formula, space group, case, method, remark, result, experiment
ordered Sc0.5Ga0.5N, "R-3m, no. 166", -, DFT (PBEsol), -, volume 10.3 Å³/atom, -
NaCr7O12, "Im-3, no. 204", -, PBE+U, -, net magnetic moment 0.95 μB/atom, -
NiAl2, "P-3m1, no. 164", uniaxially strained by -1.6% along [0001], DFT (PBEsol), -, volume 13.4 Å³/atom, -
Ba2HgMgO4, "P4/mmm, no. 123", -, PET-OMat-S (machine-learned potential), without LO-TO splitting, highest zone-center phonon frequency 607 cm-1, -
CdIn2Se4, Fd-3m, on the lattice of CdIn2S4, DFT (PBE), without LO-TO splitting, highest zone-center phonon frequency 263 cm-1, -
In2PI, "P-6m2, no. 187", -, HSE06 hybrid DFT, -, calculated band gap 1.26 eV, -
Sn2Pt2S7Se, "P3m1, no. 156", -2.25% biaxial strain parallel to (0001), HSE06@PBE, "doubtful: the step to a band edge, which was taken from another method's bands, may not hold here", calculated smallest direct gap 2.086 eV, -
SnGeSeTe, P4mm, -1.5% uniaxial strain along [100], DFT (PBEsol), -, volume 26.8 Å³/atom, -
CdZn4Se5, R3m, -1% biaxial strain in the (0001) plane, DFT (PBEsol), -, "hole mass (harmonic mean over directions) 0.282 m_e; energy relative to the unstrained cell 1.937 meV/atom; mean in-plane stress, positive in tension -1.181 GPa", -
w-aluminum nitride, -, +1.5% biaxial strain parallel to (0001), HSE06@PBE, -, calculated band gap 5.27 eV, "unstrained AlN (2H, P63mc): band gap = 6.2 eV (300 K)"
Nb2CoB2, "P4/mnc, no. 128", -, DFT (PBE), -, formation energy -0.58 eV/atom, -
Na3V6N11, P4bm, at 10 GPa, DFT (PBEsol), -, lattice constant a 10.94 Å; lattice constant c 3.824 Å; density 3.838 g/cm³; mean distance to the nearest neighbour 1.891 Å; shortest distance from Na to its first shell of neighbours 2.607 Å; longest distance from Na to its first shell of neighbours 3.267 Å, -
ReO3-type tungstic oxide, -, +1.5% biaxial strain parallel to (001), DFT (PBE), -, volume 14.4 Å³/atom, unstrained WO3 (P21/c): volume = 13.24 Å³/atom (diffraction)
GaAlO3, "Pmn21, no. 31", +0.5% biaxial strain parallel to (001), DFT (PBEsol), -, mean electron effective mass 0.39 m_e, -
Pt3Zn3Sn2, "Pmm2, no. 25", +1% biaxial strain parallel to (010), DFT (PBE), -, calculated band gap 0.00 eV, -
Ba2LiScO4, P4/mmm, +0.5% biaxial strain in the (001) plane, HSE06 hybrid DFT, -, calculated band gap 3.10 eV, -
In8P5As2Sb, "R3m, no. 160", -, r2SCAN meta-GGA, doubtful: it includes the strain energy of another functional's geometry, formation energy -0.33 eV/atom, -
NaCl-type cadmium selenide, -, -, DFT (PBEsol), -, mean Fermi velocity 4.374 10⁵ m/s; shear modulus (Hill average) 30.51 GPa; Young's modulus (Hill average) 80.20 GPa; energy relative to the wurtzite structure 92.42 meV/atom, "CdSe (P63mc): shear modulus = 15.3 GPa, Young's modulus = 50 GPa"
Co2PtPd2Ni3, Pmm2, +4.5% shear strain between [001] and [100], DFT (PBE), -, density of states within about 0.2 eV of the Fermi level 1.409 states/eV per atom; spin polarisation near the Fermi level -77.02 %; largest spin moment on one atom 1.915 μB, -
ordered GeS0.5Te0.5, "P4/mmm, no. 123", -, r2SCAN meta-GGA, -, density 5.410 g/cm³; mean distance to the nearest neighbour 2.860 Å; lattice constant a 4.045 Å; lattice constant c 5.721 Å; mean distance from the Ge site to its 6 nearest neighbours 2.860 Å, -
TiTaTe4, P-3m1, -1.5% uniaxial strain along [11-20], DFT-LDA, -, "density of states within about 0.2 eV of the Fermi level 0.590 states/eV per atom; energy relative to the unstrained cell 1.809 meV/atom; uniaxial stress, positive in tension -1.556 GPa", -
WMo2Si6, "C222, no. 21", +2% biaxial strain parallel to (010), rSCAN, -, "energy relative to the unstrained cell 16.64 meV/atom; mean in-plane stress, positive in tension 9.750 GPa", -
C54 titanium disilicide, -, uniaxially strained by -1.2% along [100], DFT (PBE), -, calculated band gap 0.00 eV, "unstrained TiSi2 (Fddd): band gap = 0 eV (a metal, no gap)"
CuIn5Se8, P-42m, -1% biaxial strain in the (001) plane, DFT (PBEsol), -, "energy relative to the unstrained cell 1.018 meV/atom; mean in-plane stress, positive in tension -0.498 GPa", -
Mg2In2O5, "P63/mmc, no. 194", -, DFT (PBE), -, density 4.937 g/cm³; mean distance to the nearest neighbour 2.041 Å; lattice constant a 3.487 Å; lattice constant c 22.89 Å; mean distance from the Mg site to its 4 nearest neighbours 2.052 Å, -
Ba2CuTe3, "P-6, no. 174", -, DFT (PBEsol), -, volume 46.6 Å³/atom, -
Na2Si2O5, Ccc2, +0.5% biaxial strain in the (001) plane, MACE-MPA-0 (machine-learned potential), -, volume 14.3 Å³/atom, unstrained Na2Si2O5 (P21/c): volume = 12.80 Å³/atom (diffraction)
ZrNbNi2, Pm, -1.2% uniaxial strain along [010], PET-OMAD-S (machine-learned potential), -, volume 15.1 Å³/atom, -
CsGeCl3, Pm-3m, on the lattice of CsGeBr3, CHGNet 0.3.0 (machine-learned potential), -, shear modulus (Hill average) 9.86 GPa; Young's modulus (Hill average) 25.62 GPa; elastic constant C11 43.23 GPa; elastic constant C12 10.36 GPa; elastic constant C44 6.91 GPa; Poisson's ratio (Hill average) 0.300, -
Nb8N5, "P4/mmm, no. 123", -, DFT (PBEsol), -, volume 12.4 Å³/atom, -
Hf3Zr2S10, P-3m1, -, MACE-MPA-0+D3(BJ) (machine-learned potential), -, elastic constant C44 7.29 GPa, -
Sr5Cr5Si6, "Cm, no. 8", -, DFT (PBEsol), -, net magnetic moment 0.21 μB/atom, -